Calculated properties

| Crystal | Symmetry | Case | Functional | Result | observed |
|---|---|---|---|---|---|
| TaW5 | P-3m1 | - | DFT (LDA) | mean density of states in a window of roughly ±0.2 eV centred on EF 0.366 states/eV per atom | - |
| Pb3MgSe2Te2 | R3m | - | DSH+SOC | calculated minimum direct band gap 0.461 eV | - |
| IrCd2 | Fm-3m | - | MS0 | volume 20.8 Å^3/atom | - |
| La2Zn2PSbO2 | P4mm | - | r2SCAN+SOC | volume 19.8 Å^3/atom | - |
| Mo6PtAg | Pm-3 | - | HSE03 | mean density of states in a window of roughly ±0.2 eV centred on EF 0.655 states/eV per atom | - |
| AgAuAl2O4 | P-6m2 | +1% uniaxial strain along [0001] | DFT-r2SCAN | mean lateral strain ε_lat -0.192 % | - |
| SrAg5 | P6/mmm | - | DFT-HSE06 | volume 22.3 Å^3/atom | volume = 21.47 Å³/atom (diffraction) |
| Cd2HgSeTe2 | C2 | - | PBEsol+D3(BJ) | hole conductivity effective mass (directional harmonic mean) 0.421 m_0 | - |
| MnHfBr6 | R-3 | - | DFT-PBEsol | hole conductivity effective mass (directional harmonic mean) 0.932 m_0; G_VRH 17.57 GPa; Young's modulus (Voigt–Reuss–Hill average) 42.12 GPa; elastic stiffness coefficient c11 40.59 GPa; elastic stiffness coefficient c12 6.68 GPa; elastic stiffness coefficient c13 16.19 GPa | - |
| Mo3Si4 | I4/mmm | - | r2SCAN+rVV10+SOC | mean density of states in a window of roughly ±0.2 eV centred on EF 0.239 states/eV per atom | - |
| ZrSn2SiO8 | Cmm2 | - | DFT-PBEsol | long-wavelength index of refraction (isotropic average) 2.131 | - |
| SrCu2SiS4 | I-42m | +1.2% biaxial strain in the (001) plane | r2SCAN+D3(BJ)-ATM | volume 19.5 Å^3/atom | - |
| ordered LiCl0.5Br0.5 | P-4m2 | - | DFT-HSE06 | volume 22.8 Å^3/atom | - |
| YVN2 | P63/mmc | - | DFT-HSE06 | formation energy per atom -1.27 eV per atom | - |
| Y2ZnAlC | P4/mmm | - | DFT-PBEsol | B0 94 GPa | - |
| ordered Mg0.6Hg0.4Se | R3m | - | PET-OMAD-S (machine-learned potential) | volume 27.2 Å^3/atom | - |